Calculations on Cu4In3LaO8 (R-3m, #166) with GGA-PBEsol (remark: doubtful) yield a hole mass (harmonic mean over directions) of 2.801 m_e. Calculations on O8SeTe3 (C2, #5) with HSE yield a volume of 15.1 Å³/atom. In experiments on O8SeTe3 (P-1), the volume is 14.64 Å³/atom (diffraction). With MS1, we obtain for ordered PbS0.25Se0.5Te0.25 (R3m, #160) (+1.5% biaxial strain in the (11-20) plane) a calculated smallest direct gap of 0.786 eV. With LAK, we obtain for ordered In0.2Ga0.2Al0.6As (Imm2, #44) a calculated band gap of 1.82 eV.